Task: estimate the r2SCAN meta-GGA result for In2Al4As5P (#156).
Answer: hole mass (harmonic mean over directions) 0.265 m_e, shear modulus (Hill average) 38.51 GPa, Young's modulus (Hill average) 97.86 GPa, elastic constant C11 126.4 GPa and elastic constant C12 48.20 GPa

Task: estimate the HSE06 hybrid DFT result for VGaF3 (#221).
Answer: computed band gap 1.79 eV

Task: estimate the r2SCAN meta-GGA result for PbHgS2 (#156).
Answer: shear modulus (Hill average) 13.91 GPa, Young's modulus (Hill average) 38.12 GPa, elastic constant C11 76.91 GPa, elastic constant C12 33.84 GPa and elastic constant C13 35.38 GPa

Q: What does Stillinger-Weber (force field) give for 18R-ZnS (R3m)?
A: The volume is 19.8 Å³/atom.
In experiments on ZnS (16-layer polytype, P63mc), the volume is 19.78 Å³/atom (diffraction).

Q: What does r2SCAN meta-GGA give for Pd2Pt2Al (#139)?
A: The volume is 14.7 Å³/atom.

Task: estimate the r2SCAN meta-GGA result for MgMn4S3Se2 (#160) (remark: not the ground state).
Answer: elastic constant C44 14.11 GPa, largest spin moment on one atom 4.531 μB, Poisson's ratio (Hill average) 0.372, longitudinal speed of sound in a polycrystal 4.861 km/s, transverse speed of sound in a polycrystal 2.191 km/s and elastic Debye temperature 255.7 K

Q: What does HISS+SOC give for Mg2AgF5 (#63) (+1% (001) biaxial strain)?
A: The computed band gap is 5.26 eV.

Task: estimate the r²SCAN+rVV10 result for Co11Si5 (#221).
Answer: formation energy -0.31 eV/atom

Task: estimate the DFT-LDA result for HfAgF6 (#225) (remark: doubtful: it includes the strain energy of another functional's geometry).
Answer: formation energy -2.84 eV/atom

Q: What does r2SCAN meta-GGA give for AgMg5 (#140)?
A: The formation energy is 0.01 eV/atom.

Q: What does PET-OMAD-S (machine-learned potential) give for NaAg2LaP2 (#164)?
A: The volume is 20.6 Å³/atom.

Q: What does DFT (PBEsol) give for 27H-silicon carbide (+0.5% (0001) biaxial strain)?
A: The computed band gap is 1.86 eV.
In experiments on unstrained SiC (4H, P63mc), the band gap is 3.26 eV (300 K).

Task: estimate the rev-vdW-DF2 result for Cd4GeSiO8 (#10) (+1.6% (010) biaxial strain).
Answer: electron effective mass 0.14 m_e

Task: estimate the r2SCAN meta-GGA result for YRu3AlSn (#194) (+3.6% (0001) biaxial strain).
Answer: volume 19.0 Å³/atom

Task: estimate the r²SCAN+rVV10 result for C14H24Pb2 (#12).
Answer: formation energy 0.04 eV/atom

Task: estimate the PBEsol+DMFT result for Ti2CoNiSi2 (R3m).
Answer: largest lasting moment of a d shell in the paramagnet 0.146 μB, largest instantaneous moment of a d shell 1.623 μB and mass enhancement of the quasiparticles 1.144